Simulation summary

With PET-MAD-S 1.6+D3(BJ) (machine-learned potential), we obtain for ScInN₂ (scandium indium nitride) (space group R3m) ((0001)-plane biaxial strain: -1%) a mean atomic volume of 14.7 Å^3/atom.

Calculations on the Nb-Ga compound NbGa (space group Cmcm) ((010)-plane biaxial strain: -0.5%) with HSEsol yield a Fermi velocity averaged over the Fermi surface of 4.956 10⁵ m/s, an energy difference ΔE with respect to the unstrained lattice of 0.863 meV/atom and an average in-plane normal stress (+ tensile, − compressive) of -1.792 GPa.

With r2SCAN, we obtain for RbKAuAs (rubidium potassium gold arsenide) (space group Ama2) (pressurized to 3 GPa) an a-axis length of 6.043 angstrom, a lattice parameter b of 7.568 angstrom, a length of lattice vector c of 9.826 angstrom, a crystal density of 5.860 g/cm^3, an average distance from each atom to its closest neighbor of 2.912 angstrom and a shortest Au–neighbor distance in the first coordination shell of 2.494 angstrom.

With PBEsol, we obtain for AlGaInYSb₄ (space group Pm) a mean atomic volume of 33.1 Å^3/atom.

With LDA, we obtain for Li₃NbO₄ (trilithium niobate) (space group I4/mmm) ((110)-plane biaxial strain: -0.75%) a mean atomic volume of 8.4 Å^3/atom. In experiments on unstrained Li3NbO4 (C2/m), the volume is 9.39 Å³/atom (20 K, diffraction).

With r2SCAN, we obtain for AlGa₂NP₂ (space group P3m1) an a-axis length of 3.652 angstrom, a length of lattice vector c of 8.903 angstrom, a crystal density of 3.914 g/cm^3, an average distance from each atom to its closest neighbor of 2.135 angstrom, a shortest P–neighbor distance in the first coordination shell of 2.285 angstrom and a longest P bond length in the first coordination shell of 2.335 angstrom.

Calculations on the Ba-Sr-Cu compound BaSrCu₄ (space group Immm) with PET-OMat-S (machine-learned potential) yield a lowest zone-centre optic mode frequency (negative when imaginary) of 59.40 cm^-1.

With PBEsol+D3, we obtain for Mg2Zn2S3Se (space group P3m1) a calculated band gap of 1.93 eV.

Calculations on La2AlSi (space group Amm2) with HSE06 yield a bulk modulus B0 of 58 GPa.

With HSE06, we obtain for the Sc-La-Pt-Al compound ScLaPt₂Al₂ (space group P-3m1) (pressurized to 8 GPa) a lowest zone-centre optic mode frequency (negative when imaginary) of 80.04 cm^-1.

Calculations on Cd₃HgTe₄ (cadmium mercury telluride) (space group P3m1) with r2SCAN yield a crystal density of 6.155 g/cm^3, an average distance from each atom to its closest neighbor of 2.840 angstrom, an a-axis length of 4.635 angstrom, a length of lattice vector c of 15.20 angstrom and an average of the 4 shortest interatomic distances from the Te site of 2.842 angstrom.

Calculations on MgGeAsP (space group I212121) with PBEsol yield an E_f of -0.26 eV atom⁻¹.

Calculations on the V-Ir compound V₇Ir (space group I4/mmm) with PBEsol yield a bulk modulus B0 of 229 GPa.

Calculations on Mg₂ZnSn₃O₆ (magnesium zinc tin oxide) (space group Fmm2) with PBEsol yield an E_f of -1.69 eV atom⁻¹.

With optB88-vdW, we obtain for NaSrInF₆ (sodium strontium indium fluoride) (space group P312) (pressurized to 2.5 GPa) a calculated direct gap Eg,dir of 5.460 eV.

Calculations on CsRb2Ir3S6 (space group Cm) (+2% biaxial strain in the (001) plane, other dimensions held) with r2SCAN yield an energy difference ΔE with respect to the unstrained lattice of 11.28 meV/atom and an average in-plane normal stress (+ tensile, − compressive) of 3.989 GPa.